First-principles data

1. KLaTi2O6 (Pmm2): DFT (r2SCAN) (remark: doubtful: it includes the strain energy of another functional's geometry) formation energy -3.4 eV/atom
2. trigonal S6 Se2 V1 W3 (P3m1, #156): DFT (r2SCAN) (remark: doubtful: it includes the strain energy of another functional's geometry) formation energy -0.8 eV/atom
3. low quartz (SiO2): DFT (PBE) formation energy -2.8 eV/atom; vs experimental value: formation enthalpy -910.9 kJ/mol (298 K, Kubaschewski thermochemical tables)
4. orthorhombic TaWO4 (tantalum tungsten oxide) (Cmmm, #65): DFT (r2SCAN) (remark: doubtful: it includes the strain energy of another functional's geometry) formation energy -2.4 eV/atom
5. rhombohedral PbZnTe2 (lead zinc telluride) (R-3m, #166): DFT (PBEsol) formation energy -0.2 eV/atom
6. cubic Ta2MoCd intermetallic (Fm-3m, #225): DFT (r2SCAN) formation energy 0.3 eV/atom
7. tetragonal MgSnO2 (magnesium tin oxide) (P4/nmm, #129): DFT (r2SCAN) (remark: doubtful: it includes the strain energy of another functional's geometry) formation energy -2.0 eV/atom
8. cubic NiBe intermetallic (Pm-3m, #221): DFT (r2SCAN) formation energy -0.5 eV/atom
9. trigonal CdHgZnS3 (cadmium mercury zinc sulfide) (P3m1, #156): PBE+D3(BJ) formation energy -0.6 eV/atom
10. hexagonal K2Hg2BiSb (potassium mercury bismuth antimonide) (P-6m2, #187): DFT (PBE) formation energy -0.3 eV/atom
11. tetragonal Nb3Mn4RuC2 (niobium manganese ruthenium carbide) (P4/mbm, #127): DFT (PBE) formation energy -0.1 eV/atom
12. orthorhombic ordered FeS0.5Se0.5 (C222, #21): DFT (PBE) formation energy -0.2 eV/atom
13. GeCO4 (F-43m): DFT (PBEsol) formation energy -1.1 eV/atom
14. trigonal ordered Hg0.5Zn0.5Se (P3m1, #156): PBE+D3 formation energy -0.4 eV/atom
15. cubic ordered Cd0.5Mg0.5Ga2O4 (F-43m, #216): DFT-LDA (remark: doubtful: it includes the strain energy of another functional's geometry) formation energy -2.1 eV/atom
16. rhombohedral Br3 Cs2 I3 Sn1 (R3m, #160): DFT (r2SCAN) formation energy -1.4 eV/atom
17. hexagonal NbReS4 (niobium rhenium sulfide) (P-6m2, #187): DFT-LDA (remark: doubtful: it includes the strain energy of another functional's geometry) formation energy -0.9 eV/atom
18. tetragonal SrPbBr4 (strontium lead bromide) (P4/nmm, #129): rev-vdW-DF2 formation energy -1.6 eV/atom
19. orthorhombic TaAl intermetallic (Cmmm, #65): revTPSS formation energy -0.2 eV/atom; vs experimental value: TaAl (phase not stated): formation enthalpy -19.2 kcal/mol (298 K)
20. monoclinic ordered Sr0.5Ca0.5Co2As2 (C2/m, #12): DFT (PBEsol) formation energy -0.6 eV/atom
21. trigonal C2 Hf1 Si1 (P3m1, #156): DFT-LDA (remark: doubtful: it includes the strain energy of another functional's geometry) formation energy -0.1 eV/atom
22. ZrSi5C3Ge3 (Pm): WC (remark: doubtful: it includes the strain energy of another functional's geometry) formation energy 0.2 eV/atom
23. cubic Hf1 O1 Se1 (F-43m, #216): MACE-MPA-0 (machine-learned potential) formation energy -1.6 eV/atom
24. NbMoSe3Te (P3m1): rev-vdW-DF2 formation energy -0.6 eV/atom
25. rhombohedral S1 Te2 Y2 (R-3m, #166): PBE+D3(BJ) formation energy -1.6 eV/atom
26. tetragonal ordered Mg0.6Zn0.4O (I4/mmm, #139): DFT-LDA formation energy -2.3 eV/atom
27. Hf3Nb3C4 (P3m1): MACE-MPA-0 (machine-learned potential) formation energy -0.6 eV/atom
28. trigonal ordered MoS0.75Se0.5Te0.75 (P3m1, #156): PET-OMat-S (machine-learned potential) (remark: doubtful: it includes the strain energy of another functional's geometry) formation energy -0.5 eV/atom
29. CuZn (P4/mmm): PBE+D3(BJ) (remark: doubtful: it includes the strain energy of another functional's geometry) formation energy -0.1 eV/atom; vs experimental value: CuZn (Pm-3m): formation enthalpy -23 kJ/mol
30. rhombohedral YSc2In2N5 (yttrium scandium indium nitride) (R3m, #160): DFT (PBE) formation energy -0.9 eV/atom
31. monoclinic ordered Cs0.5Rb0.5BiF4 (P2/m, #10): DFT (r2SCAN) (remark: doubtful: it includes the strain energy of another functional's geometry) formation energy -2.7 eV/atom
32. antiperovskite Sr3PbO: DFT (r2SCAN) formation energy -1.7 eV/atom